| Crystal | Symmetry | Theory | Remark | Mean atomic volume [Å³ per atom] | experiment |
|---|---|---|---|---|---|
| orthorhombic TiV3O8 | Immm, No. 71 | GGA-PBE | - | 10.1 | - |
| monoclinic ScVAs2Cl2 | Pm, No. 6 | PBE+D3(BJ) | - | 21.2 | - |
| ScSbSe2Te | R3m | PET-OMat-S+D3(BJ) (machine-learned potential) | - | 26.2 | - |
| rhombohedral Sc3GaO6 | R3, No. 146 | SevenNet-0 (machine-learned potential) | - | 11.5 | - |
| orthorhombic Hf3NbTi4Si8 | Pmm2, No. 25 | GGA-PBE | - | 15.9 | - |
| ZnCdSeTe | Cm | GGA-PBE | - | 29.9 | - |
| orthorhombic ordered In0.25Al0.75P0.5Sb0.5 | Pmm2, No. 25 | DFT-LDA | - | 25.0 | - |
| rhombohedral gallium monosulfide (GaS) | R-3m, No. 166 | MACE-MPA-0+D3(BJ) (machine-learned potential) | - | 22.1 | GaS (P63/mmc): volume = 21.57 Å³/atom (diffraction) |
| hcp Ni | P63/mmc | MACE-MPA-0 (machine-learned potential) | - | 10.9 | Ni (Fm-3m): volume = 10.94 Å³/atom (diffraction) |
| orthorhombic zirconium orthogermanate (ZrGeO4) | F222, No. 22 | rigid-ion Morse (force field) | doubtful: it relaxed to a cell whose proportions differ from the given one's by over 8% | 12.3 | ZrGeO4 (I41/a): volume = 10.41 Å³/atom (diffraction) |
| tetragonal NiAg3In8 | P422, No. 89 | r²SCAN | - | 21.4 | - |
| rhombohedral Lu3AlO6 | R-3, No. 148 | GGA-PBEsol | - | 12.3 | - |
| monoclinic Y2BNBr2 | Cm, No. 8 | PBE+D3(BJ) | - | 21.5 | - |
| tetragonal Al2GaPSb2 | I-4m2, No. 119 | DFT-LDA | - | 25.1 | - |
| orthorhombic silicon(IV) oxide (SiO2) | Pna2_1, No. 33 | GGA-PBEsol | - | 15.2 | SiO2 (P3221): volume = 12.54 Å³/atom (diffraction) |
| trigonal Mg3ICl5 | P31m, No. 157 | r²SCAN+D3(BJ) | - | 24.7 | - |
| thenardite (anhydrous sodium sulfate) | - | DFT-LDA | - | 11.8 | volume = 12.67 Å³/atom (diffraction) |
| monoclinic ordered ZnZr0.5Ti0.5O3 | C2/m, No. 12 | MACE-MPA-0+D3(BJ) (machine-learned potential) | - | 12.7 | - |
| cubic mercury(II) telluride (HgTe) | F-43m, No. 216 | GGA-PBEsol | - | 34.7 | volume = 33.50 Å³/atom (diffraction) |
| cubic LaAg2 | Fd-3m, No. 227 | PET-OMAD-S (machine-learned potential) | - | 22.2 | - |
| tetragonal ordered W0.5Mo0.5Si2 | P4/mmm, No. 123 | SevenNet-l3i5 (machine-learned potential) | - | 13.6 | - |
| monoclinic CoPdSi2 | P2_1, No. 4 | GGA-PBE | - | 12.6 | - |
| monoclinic Y6Sc4InGaN12 | C2/m, No. 12 | GGA-PBEsol | - | 12.9 | - |
| monoclinic ordered In0.75Ga0.25Se | Cm, No. 8 | MACE-MPA-0+D3(BJ) (machine-learned potential) | - | 28.9 | - |